Simulation summary

Within vdW-DF-cx, TiAl2 (space group P63/mmc, hexagonal) is found to have a cell volume per atom of 15.8 Å^3/atom. In the lab, TiAl2 (Cmmm) shows a volume of 16.09 Å³/atom (diffraction).

Hf3Se3S2Te (space group P1, triclinic) was studied in rVV10 (remark: doubtful), where its CBM effective mass equals 0.49 m₀.

SrHOBr (space group P63mc, hexagonal) was studied in LDA, where its formation energy from the elements equals -2.31 eV/atom.

Pb2Sn2CdTe5 (space group P3m1, trigonal) was studied in r2SCANh, where its theoretical minimum direct band gap equals 1.371 eV.

Within SevenNet-0 (machine-learned potential), Sr3Lu4O9 (space group R3, rhombohedral) is found to have a softest optical mode frequency at q = 0 (negative if unstable) of 64.47 1/cm.

Within GGA-PBEsol, Ra2LaSbO6 (space group R-3, rhombohedral) ([11-20] axis strained uniaxially by -1.5%) is found to have a theoretical minimum direct band gap of 3.899 eV.

Within LDA, Rb2NaIrO6 (space group Fm-3m, cubic) is found to have a cell volume per atom of 13.9 Å^3/atom.

Within HSE, CaPbSeO6 (space group P312, trigonal) is found to have a formation energy from the elements of -1.21 eV/atom.